- Sc3Ru2Al (space group P4/mmm), (110) facet, 6.9 Å film: SOGGA (remark: doubtful: it includes the strain energy of another functional's geometry) surface energy σ 2.02 J/m2
- RbFeSe2 (space group C2/c), Cl replacing Se (Cl_Se), 1 in 16: hybrid DFT (HSE06) substitutional energy -0.87 eV
- Ba2CuGa7 (space group C222), Al replacing Ga (Al_Ga) (site 1 of 5), 1 in 21: hybrid DFT (HSE06) (remark: doubtful) DOS within ~0.4 eV of E_F 0.293 states/eV per atom
- RaBiO2I (space group Cmcm), (100) facet, 9.2 Å film: DFT-PBEsol E_vac − E_CBM 3.62 eV
- VRu2Zn (space group Fm-3m): N12 DOS within ~0.4 eV of E_F 0.846 states/eV per atom
- FeRhSe2 (space group P-4m2), sheet, 1 layer: r2SCAN+D3(BJ) cleaving energy 0.48 J/m2
- Ir4CuAl5 (space group P4/mmm), (110) surface, 4.2 Å film: r2SCAN+SOC (remark: doubtful: it includes the strain energy of another functional's geometry) surface energy σ 2.09 J/m2
- Rb2HOCl (space group P21/m): hybrid DFT (HSE06) ΔH_f -1.62 eV atom⁻¹
- TiMnO4 (space group P2/c), neutral Mn-on-Ti antisite, 24-atom cell: DFT (r2SCAN) (remark: not the ground state) total spin moment per cell 15 μB, largest on-site spin moment 2.660 μB
- orthorhombic lanthanum orthotantalate, (110) facet, 7.6 Å film: DFT (r2SCAN) E_vac − E_CBM 1.55 eV
- Mn2CoIrNi5 (space group Cm): DFT (r2SCAN) optical reflectivity at a wavelength of 589 nm 63.38 %, refractive index n (λ = 589 nm) 3.035, refractive index n (λ = 193 nm) 1.071, absorption index k at 193 nm 1.982
- Mg4RhNi (space group I422): DFT (r2SCAN) lattice constant a 6.170 angstrom, cell parameter along the c axis 5.543 angstrom, theoretical density 4.073 g cm⁻³, average nearest-neighbour interatomic distance 2.652 angstrom, minimum interatomic distance 2.652 angstrom
- AlB2-type scandium diboride, F replacing B (F_B), 1 in 16: HSE12s DOS within ~0.4 eV of E_F 0.215 states/eV per atom
- Hf3Co6B3SiGe2 (space group Fmm2): DFT-PBEsol (remark: doubtful: it relaxed to a cell whose proportions differ from the given one's by over 8%) DOS within ~0.4 eV of E_F 0.524 states/eV per atom, ΔH_mix relative to HfCo2BSi (I4mm) and HfCo2BGe (I4mm) 2.599 meV atom⁻¹
- WO2 (space group Fddd): WC DOS within ~0.4 eV of E_F 0.290 states/eV per atom
- MgZn4O5 (space group Immm), Ni replacing Zn (Ni_Zn) (site 2 of 2), 1 in 20: hybrid DFT (HSE06) calculated largest eigenvalue gap in the neighborhood of the Fermi level 3.152 eV, calculated E_gap (HOMO-LUMO) 3.152 eV, total spin moment per cell 2 μB, largest on-site spin moment 1.737 μB; vs measured: Mg0.2Zn0.8O (wurtzite, P63mc): band gap 3.58 eV (film, 300 K, UV-Vis transmittance and reflectance)
- Mg4Rh2SnGe (space group P-6m2), (11-20) facet, 6.6 Å film: DFT-PBEsol E_vac − E_F 4.13 eV
- BeAg2SnSe4 (space group I-4), (100) facet, 5.9 Å film: DFT-PBEsol E_vac − E_CBM 5.21 eV
- HfTiVSe6, neutral Se vacancy defect (Va_Se) (next to 2 Ti and 1 V) in a sheet, 27-atom cell: DFT (r2SCAN) spin polarization P close to the Fermi level 79.05 %, total spin moment per cell 5 μB, largest on-site spin moment 1.670 μB
- scheelite-type CaMoO4 (space group I41/a), (101) surface, 9.5 Å film: DFT (r2SCAN) surface energy σ 0.68 J/m2
- HfNi7As2 (space group I4/mmm), (100) facet, 3.7 Å film: hybrid DFT (HSE06) E_vac − E_F 4.35 eV
- Na2Li2CaBi2 (space group R-3m): DFT (LDA) calculated E_gap 0.38 eV
- L10 VRh, (110) facet, 21.0 Å film: hybrid DFT (HSE06) DOS within ~0.2 eV of E_F 0.762 states/eV per atom
- IrRh2Pt (space group P4/mmm): DFT-PBEsol DOS within ~0.4 eV of E_F 1.196 states/eV per atom
- MgAl2Se4 (space group I-4), neutral Al vacancy defect (v_Al) (site 1 of 2), 35-atom cell: r2SCAN+rVV10 total spin moment per cell 1 μB, largest on-site spin moment 0.268 μB
- Ba2Nb5O9 (space group P4/mmm), Cs substituting for Ba, 1 in 4: optB88-vdW DOS within ~0.4 eV of E_F 0.217 states/eV per atom
- Pt5S5Se4Te (space group P3m1): TM DOS within ~0.4 eV of E_F 0.245 states/eV per atom
- Mg2Nb2O7 (space group C2/m), (010) facet, 8.7 Å film: r2SCAN+rVV10 valence band maximum below the vacuum level 7.38 eV
- Cs4CrTe4 (space group I-42m), (110) facet, 15.9 Å film: hybrid DFT (HSE06) magnetic moment 0.22 μB per atom
- AgCuGeSe3 (space group Cc): hybrid DFT (HSE06) calculated lowest direct band-gap energy E_dir 0.499 eV
- Ti9MnGe7 (space group P-31m), far pair: DFT (r2SCAN) (remark: doubtful) total spin moment per cell 3.244 μB
- SrPd2InSi (space group P4/nmm): DFT (LDA) (remark: doubtful: it includes the strain energy of another functional's geometry) ΔH_f -0.74 eV atom⁻¹